DFT results

Formula, Symmetry, Case, Functional, Remark, Result, experiment
W₅Mo₇, "P2/m, No. 10", -, r2SCAN, -, shear modulus 142 GPa; Young's modulus 367 GPa; Poisson ratio 0.29; density 14 g/cm³; hydrostatic bulk modulus 292 GPa; universal anisotropy index 0.12, -
Mg₃Pd₂Al₉, "Immm, No. 71", -, r2SCAN, -, width of hyperbolic range 0.00 eV; mean interband ε2 from 800 to 2500 nm 45, -
Cs₃YU₂Se₆, "C2/m, No. 12", -, HSE06, -, computed band gap 1.10 eV, -
CePuCl₆, "P6̄, No. 174", -, r2SCAN+U, -, electron effective mass 15.00 m_e, -
Ta₂NbPt₃, "Pmma, No. 51", -, r2SCAN, -, states at Fermi level with spin-orbit coupling 0.47 per eV per atom; cohesive energy with spin-orbit coupling 6.83 eV/atom, -
Au₈InSi₂, "C2/m, No. 12", -, r2SCAN, -, computed band gap 0.00 eV, -
tetragonal CsAuCl₃ perovskite, -, -, GW (G0W0@r2SCAN), -, computed least direct gap 1.18 eV; quasiparticle weight at valence top 0.69; quasiparticle weight at conduction bottom 0.69; computed band gap with spin-orbit coupling 1.11 eV; computed least direct gap with spin-orbit coupling 1.15 eV, -
ZnAuF5, P-1, -, r2SCAN, -, energy above hull 11 meV/atom; cohesive energy 3.11 eV/atom; density 6.09 g/cm³; formation energy with spin-orbit coupling -1.804 eV/atom, -
Mg2CoSn2, P21/m, -, r2SCAN, -, bulk modulus 58 GPa, -
BaZn₂Al₂, "I4/mmm, No. 139", -, r2SCAN, -, states at the Fermi level 0.46 per eV per atom, -
monoclinic AgO, -, -, GW (G0W0@HSE06), -, computed band gap 0.98 eV, band gap 1.1 eV (upper end of a quoted experimental range)
Sr2Ni4GaGe3, P-4m2, -, r2SCAN, -, plasma frequency 4.22 eV; rms Fermi velocity 4.35 ×10⁵ m/s; resistivity times mean free path 12.5 ×10⁻¹⁶ Ω m²; lowest plasma frequency 3.13 eV; highest plasma frequency 4.67 eV; resistivity times mean free path along best axis 10.0 ×10⁻¹⁶ Ω m², -
LaRh₂GeSi, "I4mm, No. 107", -, r2SCAN, -, colour CIELAB (L*) 72; colour CIELAB (a*) 6; colour CIELAB (b*) -1; colour CIELAB (C*) 6, -
TaSn2, I4/mcm, 119Sn Mössbauer spectrum, r2SCAN, -, isomer shift against CaSnO3 or SnO2 (Sn) 2.02 mm/s; quadrupole splitting (Sn) 2.05 mm/s; field gradient Vzz (Sn) -24.4 ×10²¹ V/m²; field gradient's asymmetry (Sn) 0.28, -
ScCo₂Sn, "Fm3̄m, No. 225", -, r2SCAN, -, absorption of a small sphere in water (400 to 700 nm) 13 μm²/μm³; absorption of a small sphere in water (700 to 1350 nm) 6.3 μm²/μm³, -
A15 Mo₃Ga, "Pm3̄n, No. 223", -, r2SCAN, "metallic, and in good metals electrons carry most of the heat", electronic thermal conductivity by Wiedemann Franz at 300 K 29 W/(m K); bulk over shear modulus 1.92; longitudinal sound speed 6.47 km/s; transverse sound speed 3.59 km/s; mean sound speed 4.00 km/s; Debye temperature 482 K; minimum lattice thermal conductivity 1.2 W/(m K), -
Mn2Rh3Pt4, C2/m, -, r2SCAN, -, computed band gap 0.00 eV, -
Na3Ce2(CO3)4F, P63/mmc, -, r2SCAN+U, -, gap slope with pressure -6.4 meV/GPa; computed gap slope with log volume 0.53 eV; computed least direct gap slope with log volume 0.53 eV; log moment slope with log volume 0.03; hydrostatic bulk modulus 82.9 GPa, -
BaSrTeSe, "R3m, No. 160", -, HSE06, -, computed band gap 2.42 eV, -
VCr₄Ir₅, "P4/mmm, No. 123", -, r2SCAN, -, elastic constant (C11) 441 GPa; elastic constant (C12) 56.5 GPa; elastic constant (C13) 189 GPa; elastic constant (C33) 336 GPa; elastic constant (C44) 180 GPa; elastic constant (C66) 83.1 GPa, -
Rb3Ag2CeCl9, P-3m1, -, HSE06, -, computed band gap 0.99 eV, -
Au2SiSb, R-3m, -, r2SCAN, -, reflectance (450 nm) 79 %; reflectance (550 nm) 80 %; reflectance (633 nm) 81 %; reflectance (650 nm) 81 %, -
Cs₂In₂(Te₄O₁₀)(TeO₃)₂, "P1̄, No. 2", -, r2SCAN, -, "electrons per atom (filled shells, Te 5s) 1.3; band centre from the valence band top (filled shells, Te 5s) -7.99 eV; electrons per atom (filled shells, Te 5p) 1.9; band centre from the valence band top (filled shells, Te 5p) -3.94 eV; electrons per atom (filled shells, O 2p) 5.0; band centre from the valence band top (filled shells, O 2p) -2.28 eV", -
TaNiP₈, "P3̄1c, No. 163", -, r2SCAN, -, formation energy -0.33 eV/atom, -
Cs₂Y₂ZrSe₆, "C2/m, No. 12", -, r2SCAN+rVV10 shifted to the HSE06 gap, -, computed onset above band gap 0.64 eV; onset of direct absorption at 10 per μm 2.97 eV; direct absorption at 589 nm 0.00 per μm; efficiency of an ideal solar cell 0.5 μm thick by direct absorption 5.0 %, -
LiPuVF6, P-31c, -, r2SCAN+U, -, field gradient Vzz (Li) -0.044 ×10²¹ V/m²; field gradient's asymmetry (Li) 0.24; quadrupole coupling size (Li) 0.043 MHz; highest NQR line (Li) 0.022 MHz; field gradient Vzz (V) 0.24 ×10²¹ V/m²; field gradient's asymmetry (V) 0.11, -
Sr3Ca5Co4Fe4O24, P1, -, r2SCAN+U, -, formation energy -2.05 eV/atom, -
ScZrGe2, Amm2, -, r2SCAN, -, bulk modulus 113 GPa, -
K₄TlPu₃O₁₂, "I4/m, No. 87", -, r2SCAN+U, -, nearest neighbours (Pu–O) 1.83 Å; nearest neighbours (Tl–O) 2.53 Å; nearest neighbours (K–O) 2.85 Å, -
La₃Pd₄Sn₆, "Pnma, No. 62", -, r2SCAN, -, formation energy -0.87 eV/atom, -
NaLa₂NpO₆, "P2₁/c, No. 14", -, r2SCAN+U, -, energy above hull 63 meV/atom; density 6.70 g/cm³, -
Sr₂ErNpN₄, "P2/m, No. 10", -, r2SCAN, -, electron density of states mass 0.56 m_e; effective density of conduction states at 300 K 1.1e+19 per cm³; distance to the next conduction band of its spin 0.30 eV; hole mass 2.0 m_e; hole density of states mass 3.7 m_e; effective density of valence states at 300 K 1.8e+20 per cm³, -